Al5 As2 P3 (space group R3m) by PBEsol → formation enthalpy -0.5 eV per atom
Hf3 S4 Se2 (space group P-3m1), P-3m1 order with 17% unlike pairs by PET-MAD-S 1.6+D3(BJ) (machine-learned potential) → V/N 23 Å³/atom
B1 strontium oxide, -1% uniaxial strain along [001] by PBEsol → V/N 17 Å³/atom [expt.: unstrained SrO (Fm-3m): volume 17.18 Å³/atom (diffraction)]
Se1 Te1 Zn2 (space group P-4m2), -1% biaxial strain in the (100) plane by HSE06@PBE → computed direct band gap 1.694 eV [expt.: unstrained ZnSe0.5Te0.5 (alloy, F-43m): band gap 2.12 eV]
Cr1 I1 O1, 2D sheet by PBE (remark: not the ground state; doubtful: the gap is so narrow that the bands may be inverted) → harmonic average of the effective mass of holes over crystal directions 0.473 mₑ
S1 Se1 Zn2 (space group Amm2), on the lattice of Sn2SSe by rev-vdW-DF2 → mean nearest-neighbour (NN) spacing 2.340 Å, average distance from the Zn site to its first coordination shell 2.765 Å
RuAl2 (space group Fddd), -2% uniaxial strain along [100] by r²SCAN → lattice constant a 4.610 Å, b-axis length 8.008 Å, cell length c 8.822 Å, mass per unit volume 6.324 g/cm³, mean nearest-neighbour (NN) spacing 2.570 Å, shortest bond length from Ru to its first coordination sphere 2.570 Å [expt.: RuAl2 (Fddd): a = 4.716, b = 8.011, c = 8.788 Å (powder, X-ray Rietveld refinement, on the paper's own axes); unstrained RuAl2 (Fddd): density 6.206 g/cm³ (X-ray)]
Mg1 Se2 Sn1 (space group P4mm), at 4 GPa by rev-vdW-DF2 → mass per unit volume 5.403 g/cm³, mean nearest-neighbour (NN) spacing 2.713 Å, ⟨d⟩ from the Se site to its 4 NNs 2.750 Å
FeRhO4, sheet by LDA → computed bandgap energy 0.0 eV
Na1 Nb1 O2 S1 (space group P4/mmm) by PBEsol → V/N 15 Å³/atom
Fe1 Pd1 Pt2 (space group Pmmm) by r²SCAN → net magnetic moment μ 1.1 μ_B/atom
MoW3S8 (space group Imm2), -1% biaxial strain in the (010) plane by PBE+D3(BJ) → harmonic average of the effective mass of holes over crystal directions 0.703 mₑ, energy difference ΔE with respect to the unstrained lattice 3.485 meV atom⁻¹, direction-averaged in-plane stress σ_ip (positive for tension) -3.094 GPa
Na2 Nb1 O6 Ta1 (space group R3) by r²SCAN (remark: doubtful: it includes the strain energy of another functional's geometry) → formation enthalpy -2.8 eV per atom
Cr5Te8 (space group P-3m1), at 1 GPa by PBE → volumetric change -3.654 %
rock-salt titanium nitride, -1.5% biaxial strain in the (001) plane by PBE → near-Fermi-level density of states (DOS, window half-width ≈ 0.2 eV) 0.410 states/eV per atom, mean Fermi velocity ⟨v_F⟩ 7.198 10⁵ m/s, energy difference ΔE with respect to the unstrained lattice 9.777 meV atom⁻¹, direction-averaged in-plane stress σ_ip (positive for tension) -10.98 GPa
indium monoselenide (InSe) (space group P63/mmc), started as wurtzite by PBE+D3(BJ) → V/N 30 Å³/atom